Calculated properties

r2SCAN+U run on NiFe2(PO4)3 in No. 167 finished: magnetic moment per atom = 0.63 μB per atom
DFT (r2SCAN) run on YbCrPoO6 in No. 163 finished: magnetic moment per atom = 0.00 μB per atom
DFT (r2SCAN) run on EuB2S4 in P21/c finished: magnetic moment per atom = 1.00 μB per atom
r2SCAN+U run on CsNpV2O8 in C2/m finished: magnetic moment per atom = 0.17 μB per atom
DFT (r2SCAN) run on Ta6Fe5Co in No. 71 finished: magnetic moment per atom = 0.56 μB per atom
r2SCAN+U run on Tl2BaWF8 in No. 2 finished: magnetic moment per atom = 0.00 μB per atom
r2SCAN+U run on copper oxyselenite-II finished: magnetic moment per atom = 0.00 μB per atom [observed: Cu2O(SeO3) (P213): net moment = 0.143 μB/atom (at 2 K, by SQUID magnetometry, on a single crystal)]
DFT (r2SCAN) run on NiCo16FeS16 in No. 123 finished: magnetic moment per atom = 0.00 μB per atom
r2SCAN+U run on NaNpWO4(SO4) in No. 5 finished: magnetic moment per atom = 0.33 μB per atom
DFT (r2SCAN) run on PuNi5 in No. 191 finished: magnetic moment per atom = 0.49 μB per atom
r2SCAN+U run on kotoite-type manganese orthoborate finished: magnetic moment per atom = 0.00 μB per atom
r2SCAN+rVV10 run on LiAuNpTe3 in No. 63 finished: magnetic moment per atom = 0.00 μB per atom
DFT (r2SCAN) run on Cu13Fe2Ge2S16 in P-43m finished: magnetic moment per atom = 0.15 μB per atom
DFT (r2SCAN) run on Sc3VRu4 in No. 123 finished: magnetic moment per atom = 0.00 μB per atom
DFT (r2SCAN) run on Cs2Cu(SeO4)2 in No. 2 finished: magnetic moment per atom = 0.00 μB per atom
r2SCAN+rVV10 run on NbSe2 (niobium diselenide) in No. 194 finished: magnetic moment per atom = 0.00 μB per atom
r2SCAN+U+rVV10 run on RbKV2Cl8 in No. 148 finished: magnetic moment per atom = 0.33 μB per atom
DFT (r2SCAN) run on BaScF6 in No. 166 finished: magnetic moment per atom = 0.12 μB per atom
DFT (r2SCAN) run on Ag3ScF7 in No. 8 finished: magnetic moment per atom = 0.09 μB per atom
r2SCAN+U run on Tl3PbCu2F9 in C2 finished: magnetic moment per atom = 0.00 μB per atom
r2SCAN+U run on CaCu(CO3)2 in No. 2 finished: magnetic moment per atom = 0.10 μB per atom
DFT (r2SCAN) run on Eu3Rh in No. 62 finished: magnetic moment per atom = 5.50 μB per atom
r2SCAN+rVV10 run on TlInPaCl6 in No. 163 finished: magnetic moment per atom = 0.11 μB per atom
DFT (r2SCAN) run on CsLi6IrO6 in R-3m finished: magnetic moment per atom = 0.00 μB per atom